First-principles data

Crystal & Symmetry & System & Method & Remark & Result & observed \\
\hline
L10 NiPt & P4/mmm, no. 123 & -1.2% biaxial strain in the (100) plane & r2SCAN & - & volume 13.0 Å³/atom & - \\
cubic CuCr₄AlSe₈ & F4̄3m, no. 216 & -2% uniaxial strain along [110] & HSE06 & - & largest spin moment on one atom 3.191 μB & - \\
tetragonal Ba₂Fe₂OSe₂F₂ & I4/mmm, no. 139 & - & HSE06 & - & volume 19.4 Å³/atom & volume 19.08 Å³/atom (293 K, diffraction) \\
trigonal Gd₂Pd₆In & P3̄m1, no. 164 & - & HSE06 & doubtful & density of states within about 0.2 eV of the Fermi level 0.277 states/eV per atom & - \\
BaZnBiSb & I4/mmm & - & PBEsol & - & volume 29.8 Å³/atom & - \\
rhombohedral Mg₃Ga₂O₆ & R3m, no. 160 & - & r2SCAN+rVV10 & - & volume 11.0 Å³/atom & - \\
orthorhombic Mn₃Al₂Si & Cmmm, no. 65 & - & PBEsol & - & volume 12.1 Å³/atom & - \\
In3TiSn2O6 & C2/m & - & HSE06 & - & formation energy -1.37 eV/atom & - \\
Co2Pt2Fe & Imm2 & - & EAM (force field) & - & lowest optical phonon at the zone centre (negative if imaginary) 67.80 cm⁻¹ & - \\
tetragonal InSbSe₂ & P4/mmm, no. 123 & - & GAM & doubtful: the cell is unstable against strain in DFT & elastic constant C44 15.12 GPa; Poisson's ratio (Hill average) 0.362; longitudinal speed of sound in a polycrystal 3.116 km/s; transverse speed of sound in a polycrystal 1.448 km/s; elastic Debye temperature 158.3 K & - \\
Rb2CaCl2I2 & I4/mmm & - & PBEsol & without LO-TO splitting & highest zone-center phonon frequency 281 cm-1 & - \\
orthorhombic BeZn₂Te₃ & Cmc2₁, no. 36 & - & r2SCAN & - & density 5.468 g/cm³; mean distance to the nearest neighbour 2.515 Å; lattice constant a 12.60 Å; lattice constant b 7.277 Å; lattice constant c 6.923 Å; mean distance from the Zn site to its 4 nearest neighbours 2.645 Å & - \\
tetragonal Ca₆CTeCl₆ & P4/mmm, no. 123 & - & LDA & - & formation energy -1.99 eV/atom & - \\
monoclinic WMoRuCo₅ & C2, no. 5 & -0.8% uniaxial strain along [010] & r2SCAN & - & volume 11.7 Å³/atom & - \\
orthorhombic Na₂PbI₄ & Imma, no. 74 & Imma order with 62% unlike pairs & PET-OMat-S (machine-learned potential) & - & shear modulus (Hill average) 9.01 GPa; Young's modulus (Hill average) 22.33 GPa; highest zone-centre vibration of the computed cell 170.2 cm⁻¹; energy relative to the Cmmm order 59.56 meV/atom; Poisson's ratio (Hill average) 0.239; longitudinal speed of sound in a polycrystal 2.408 km/s & - \\
hexagonal RbBeP & P6₃/mmc, no. 194 & - & PET-OMAD-S (machine-learned potential) & - & bulk modulus 42 GPa & - \\